We ran vdW-DF2 on Zn2SrO3 in Immm, #71 and found that its calculated smallest direct gap is 1.747 eV. When Al4InP2As3 in R3m, #160 is calculated with HISS, the calculated smallest direct gap is 2.361 eV. When Al2BPAs2 in P3m1, #156 (+1% biaxial strain in the (0001) plane) is calculated with HLE16, the calculated smallest direct gap is 0.576 eV. We ran HSE06 on Hg3CdMgTe5 in R3m, #160 and found that its calculated smallest direct gap is 0.576 eV. When Lu2C3N6 in C2/m, #12 is calculated with HSE06, the calculated smallest direct gap is 3.888 eV. We ran HSE06 on Ag2BaS2 in I4_1/amd, #141 and found that its calculated smallest direct gap is 3.248 eV. When rock-salt BaO (at 8 GPa) is calculated with TPSS, the calculated smallest direct gap is 1.729 eV. In experiments on BaO (NaCl type, Fm-3m) at ambient pressure, the smallest direct gap is 3.98 eV (single crystal, 2 K, direct gap at X point). We ran B1WC on Ba2LaTaO6 in R-3 (-1.2% biaxial strain in the (10-10) plane) and found that its calculated smallest direct gap is 5.098 eV. We ran r²SCAN0 on hexagonal ZnTe in P6_3mc, #186 and found that its calculated smallest direct gap is 3.262 eV. Measurements on ZnTe (P63mc) find a band gap of 2.3 eV (nanostructure, micro-photoluminescence of single nanowires at room temperature). We ran r2SCAN on MgCd3Te4 in P3m1 (+2% uniaxial strain along [1-100], other dimensions held) and found that its calculated smallest direct gap is 1.410 eV. We ran r²SCAN+D4 on Hg3ZnTe4 in Amm2 (at 2 GPa) (remark: doubtful: the gap is so narrow that the bands may be crossed or inverted) and found that its calculated smallest direct gap is 0.079 eV. We ran HSE06 on InAl2As3 in Imm2 (-2.4% biaxial strain in the (001) plane) and found that its calculated smallest direct gap is 1.999 eV, its energy relative to the unstrained cell is 10.01 meV/atom and its mean in-plane stress, positive in tension is -2.769 GPa. When AgRb3I2 in Immm, #71 is calculated with HSE06, the calculated smallest direct gap is 2.544 eV. When Al2PSb in Pmc2_1, #26 (+1.2% uniaxial strain along [001]) is calculated with HSE06, the calculated smallest direct gap is 1.485 eV. When InSc3Sr2O8 in Cm, #8 is calculated with HSE06, the calculated smallest direct gap is 4.808 eV. When Hf2SnSiO8 in C2/m, #12 is calculated with HSE06, the calculated smallest direct gap is 3.745 eV and the hole mass (harmonic mean over directions) is 1.865 m_e.